Computed values

Experiment gives Sb2SeTe2 (R-3m) a volume of 30.32 Å³/atom (302 K, diffraction). Sb2SeTe2 (space group R3m) was studied in PET-OMat-S+D3(BJ) (machine-learned potential), where its volume equals 29.8 Å³ per atom.
orthorhombic CuCoSi₂ (space group Pmc2₁) was studied in DFT (PBE), where its volume equals 12.7 Å³ per atom.
In the lab, SrFCl (P4/nmm) shows a volume of 19.74 Å³/atom (diffraction). Within DFT (PBE), matlockite-type SrFCl is found to have a volume of 20.4 Å³ per atom.
Within DFT (PBE), a neutral Al interstitial in Al3AsSb2 (space group P-4m2) (24-atom cell) is found to have a largest shift of a host atom of 0.120 Å.
Within DFT (PBEsol), orthorhombic V₂TiHfO₈ (space group C222) (remark: doubtful: the cell and its end members may not have kept one structure) is found to have an energy of mixing from TiVO4 and HfVO4 in the I-4m2 structure of 0.195 meV/atom.
The (1 0 0) facet of tetragonal ZnMgF₄ (space group P-42₁m) (film thickness 9.5 Å) was studied in DFT (PBE), where its mean distance to the nearest neighbour equals 1.986 Å, its distance between the film's outermost nuclei equals 9.200 Å and its shortest distance between two atoms equals 1.936 Å.
Experimentally, HfCl4 (P2/c) has a volume of 27.35 Å³/atom (diffraction). monoclinic hafnium tetrachloride (space group P2/c) was studied in PET-OMat-S+D3(BJ) (machine-learned potential), where its volume equals 27.4 Å³ per atom.
The (11-20) facet of rhombohedral copper chromium disulfide (space group R3m) (film thickness 3.5 Å) was studied in DFT (PBEsol), where its mean distance to the nearest neighbour equals 2.215 Å, its distance between the film's outermost nuclei equals 2.136 Å and its shortest distance between two atoms equals 2.201 Å.
The (0 1 0) facet of orthorhombic hafnium silicate (space group Cmmm) (film thickness 12.9 Å) was studied in DFT-LDA, where its theoretical smallest direct gap equals 1.491 eV.
hexagonal AlB₅N₆ (space group P-62m) was studied in rVV10 (remark: doubtful: the cell and its end members may not have kept one structure), where its energy of mixing from BN and AlN in the P-6m2 structure equals 155.1 meV/atom.
The (10-10) facet of hexagonal LiYSi (space group P-62m) (film thickness 6.0 Å) was studied in DFT (PBEsol), where its mean distance to the nearest neighbour equals 2.704 Å, its distance between the film's outermost nuclei equals 4.849 Å and its shortest distance between two atoms equals 2.586 Å.
The (111) surface of NiCu2 (space group Fm-3m) (15.9 Å film) was studied in DFT (PBE), where its work function equals 5.00 eV.
Within PET-OMat-S (machine-learned potential), a neutral V(As) center in tetragonal Al₂AsP (space group P-4m2) (32-atom supercell, referenced to the pure elements) is found to have a formation energy of 3.63 eV.
Within DFT (PBEsol), monoclinic Cu₂NbTi (space group P2/m) is found to have a lattice constant a of 4.790 Å, a lattice constant b of 2.658 Å, a lattice constant c of 8.862 Å, a density of 7.884 g/cm³, a mean distance to the nearest neighbour of 2.647 Å and a β of the conventional cell of 90.09 °.
In the lab, bulk Ag3Sb (phase not stated) shows a band gap of 0 eV (metallic, no gap). The (1 0 0) facet of orthorhombic Ag₃Sb (space group Pmmn) (film thickness 7.4 Å) was studied in DFT (PBE), where its theoretical band gap equals 0.00 eV.
The (11-20) facet of trigonal Pb₂SSe (space group P3m1) (film thickness 7.6 Å) was studied in r2SCAN meta-GGA, where its electron affinity equals 2.96 eV.